Simulation summary

| Compound | Space group | System | Theory | Remark | Result | observed |
|---|---|---|---|---|---|---|
| Cu4MnSe4 | I-42m | (001) surface, 22.2 Å film | hybrid DFT (HSE06) | - | magnetic moment per atom 0.34 μB per atom | - |
| hexagonal Sr2Cu3Al6 | P-62m | (10-10) surface plane, 6.7 Å film | rev-vdW-DF2 | doubtful: it includes the strain energy of another functional's geometry | surface energy σ 1.03 J m-2 | - |
| rhombohedral Al4C3 | - | Re_Al (4-fold site), 1 in 28 | DFT-PBEsol | - | theoretical widest band gap in the vicinity of the Fermi level 0.951 eV; theoretical E_gap (HOMO-LUMO) 0.374 eV | undoped Al4C3 (R-3m): band gap 2.3 eV (single crystal, optical absorption) |
| RbIn4I5 | I4/m | - | DFT (r2SCAN) | - | atomic volume 44.1 A^3/atom | - |
| Pt3Al | Pm-3m | Ti substituting for Pt, 16.7% Ti | DFT-PBEsol | - | density of states within about 0.4 eV of the Fermi energy 0.791 states/eV per atom | - |
| RbC | Pnma | (010) surface, 11.7 Å film | hybrid DFT (HSE06) | - | theoretical band gap 3.13 eV | - |
| monoclinic GaAl2Sb3 | P2 | neutral Ga_Sb (next to 3 Al and 1 Ga), 24-atom cell | DFT (r2SCAN) | - | mean outward displacement of first-shell atoms from the defect site -0.114 Å; greatest distance moved by any host atom 0.165 Å | - |
| cubic YPb3 | Pm-3m | - | SCAN | - | atomic volume 28.3 A^3/atom | volume 28.05 Å³/atom (diffraction) |
| orthorhombic Ga4N3P | Pmn21 | neutral V_N (site 2 of 2), 32-atom cell | DFT-PBEsol | doubtful | net μ_spin per cell 0.312 Bohr magnetons; maximum local spin moment 0.020 Bohr magnetons | - |
| B2 CoGa | - | - | DFT (r2SCAN) | - | density of states within about 0.4 eV of the Fermi energy 0.581 states/eV per atom | - |
| monoclinic ordered Hf0.5Zr0.5O2 | Pc | (010) surface plane, 15.1 Å film | DFT (r2SCAN) | doubtful: it includes the strain energy of another functional's geometry | surface energy σ 2.06 J m-2 | - |
| orthorhombic Pd3CuGa2 | Ibam | - | DFT-PBEsol | without LO-TO splitting | ω_max(Γ) 308 cm-1 | - |